1. AlScY2N4 (C2/m): revTPSS (remark: doubtful: it includes the strain energy of another functional's geometry) formation energy -1.56 eV per atom
2. BiScO3 (Pcca): MS1 volume 15.3 Å³ per atom [measured: BiScO3 (C2): volume = 13.73 Å³/atom (diffraction)]
3. SnZnMn6 (P-6m2): HSE (remark: not the ground state) calculated band gap 0.00 eV
4. RuN3O3Cl (P63mc): HSE06+D3 calculated band gap 2.25 eV
5. RuHfBr6 (P-31m): rev-vdW-DF2 mean electron effective mass 1.46 electron masses
6. Gd2BiO2 (I4/mmm), +4.5% shear strain between [001] and [100]: HSE density of states within about 0.2 eV of the Fermi level 0.107 states/eV per atom, spin polarisation near the Fermi level -1.47 %, largest spin moment on one atom 6.931 μB, energy relative to the unstrained cell 2.991 meV/atom, shear stress 1.020 GPa
7. OsLaSbO6 (P312): GGA-PBEsol shear modulus (Hill average) 50.54 GPa, Young's modulus (Hill average) 135.1 GPa, elastic constant C11 239.8 GPa, elastic constant C12 133.5 GPa, elastic constant C13 99.57 GPa, elastic constant C33 150.6 GPa
8. FeGe2 (P4/mmm), AFM stacking of FM (100) layers: GGA-PBEsol density 7.895 g/cm³, mean distance to the nearest neighbour 2.457 Å [measured: FeGe2 (tetragonal, I4/mcm): density = 7.7 g/cm³]